Calculated properties

Ni2P (space group No. 189); PBE0; average volume per atom 10.7 Å3/atom [experiment: volume = 11.17 Å³/atom (diffraction)]
413 MAX phase Ti4AlN3; PBE+D3; average volume per atom 11.0 Å3/atom [experiment: volume = 11.33 Å³/atom (diffraction)]
beta-FeNaO2; HSE; average volume per atom 13.6 Å3/atom [experiment: volume = 13.60 Å³/atom (diffraction)]
barite-type CrBaO4; r²SCAN; average volume per atom 15.5 Å3/atom [experiment: volume = 15.38 Å³/atom (diffraction)]
KClO4 (space group No. 62); HSEsol; average volume per atom 14.9 Å3/atom [experiment: volume = 14.80 Å³/atom (120 K, diffraction)]
CdI2-type HfTe2; r²SCAN; average volume per atom 32.5 Å3/atom
GdAs (space group No. 225); r²SCAN; average volume per atom 25.5 Å3/atom [experiment: volume = 25.08 Å³/atom (diffraction)]
c-BN; PBE+D3; average volume per atom 5.9 Å3/atom [experiment: volume = 5.91 Å³/atom (diffraction)]